Simulation summary

* Al2NP (space group R3m): HSE06+D3(BJ) calculated minimum direct energy gap 0.332 eV, hole effective mass m_h* harmonically averaged over directions 0.356 m₀
* Al2B3N5 (space group I-4m2, No. 119), ε_biax = -1% in the (100) plane: AK13 calculated minimum direct energy gap 4.272 eV
* RbAgZnO2 (space group I4mm, No. 107), using the RbKZnO2 cell parameters: GW (G₀W₀@HSE06) calculated minimum direct energy gap 2.090 eV
* rutile SnO2 (space group P42/mnm), +3.6% shear strain between [001] and [110]: HISS calculated minimum direct energy gap 4.372 eV, ΔE vs. the undeformed cell 5.331 meV/atom, shear component of the stress tensor 4.034 GPa [experimental value: unstrained SnO2 (P42/mnm): band gap = 3.6 eV (300 K, optical)]
* beta-cristobalite SiO2 (space group I-42d), +4.5% biaxial strain in the (110) plane: GW (G₀W₀@PBE) calculated minimum direct energy gap 8.503 eV [experimental value: unstrained SiO2 (P42/mnm): optical gap = 8.75 eV (single crystal, 290 K, optical absorption threshold)]
* ordered Si2.5Ge0.5C2 (space group I-4, No. 82): HSE06 calculated minimum direct energy gap 1.761 eV
* Cd2OTe (space group I-42d, No. 122), ε_biax = +1.5% in the (001) plane: rMGGAC calculated minimum direct energy gap 0.671 eV
* Mg2TiO4 (magnesium orthotitanate) (space group Imma, No. 74): r2SCAN calculated minimum direct energy gap 3.879 eV
* Sr3PbSe4 (space group Pmmm, No. 47): QSGW calculated minimum direct energy gap 3.345 eV
* tetragonal zircon BiVO4 (space group I41/amd): mBJ calculated minimum direct energy gap 3.176 eV
* RbPbTlBr6 (space group P312, No. 149): HSE06 calculated minimum direct energy gap 2.475 eV
* CaPdO3 (space group C2/m, No. 12): HSE06 calculated minimum direct energy gap 3.323 eV
* zinc blende gallium(III) nitride (space group F-43m, No. 216), under biaxial strain of +3% in the (110) plane, other dimensions fixed: BEEF-vdW calculated minimum direct energy gap 1.055 eV [experimental value: unstrained GaN (zincblende, F-43m): band gap = 3.3 eV (extrapolated to 0 K)]
* scheelite-type calcium molybdate (space group I41/a, No. 88), ε_biax = +1% in the (110) plane: v2-sregTM calculated minimum direct energy gap 3.525 eV [experimental value: unstrained CaMoO4 (I41/a): band gap = 4.76 eV (single crystal, optical absorption edge)]
* Rb2AuBi (space group Cmcm, No. 63), using the Rb2AgBi cell parameters: r2SCAN calculated minimum direct energy gap 1.227 eV
* Cs2CdSnCl6 (space group Fm-3m, No. 225): PBEsol+D3 calculated minimum direct energy gap 2.422 eV
* fergusonite lanthanum niobate, ε_biax = -2% in the (010) plane: r2SCAN calculated minimum direct energy gap 4.448 eV [experimental value: unstrained LaNbO4 (monoclinic fergusonite, C2/c): band gap = 4.35 eV (powder, UV-vis diffuse reflectance)]
* ScInS2 (space group R-3m, No. 166): HSE06 calculated minimum direct energy gap 2.175 eV, hole effective mass m_h* harmonically averaged over directions 0.289 m₀
* RbKPdBr4 (space group Pmmm, No. 47): r2SCANh calculated minimum direct energy gap 2.392 eV
* MgS (magnesium sulphide) (space group R3m, No. 160), using the MgSe cell parameters: mBJ calculated minimum direct energy gap 4.360 eV
* PbGeCl2I2 (space group P-1, No. 2): HSE06 calculated minimum direct energy gap 3.165 eV
* KBe2BO3F2 (space group R32, No. 155), ε_biax = -0.75% in the (10-10) plane: r2SCAN calculated minimum direct energy gap 7.002 eV [experimental value: unstrained KBe2BO3F2 (R32): optical gap = 8.43 eV (UV absorption edge)]
* ZnPbSn2P3Sb (space group P1, No. 1): SOGGA11-X calculated minimum direct energy gap 2.532 eV
* SrPdH4 (space group Immm, No. 71), +3% [001]/[100] shear strain: PBEsol calculated minimum direct energy gap 1.995 eV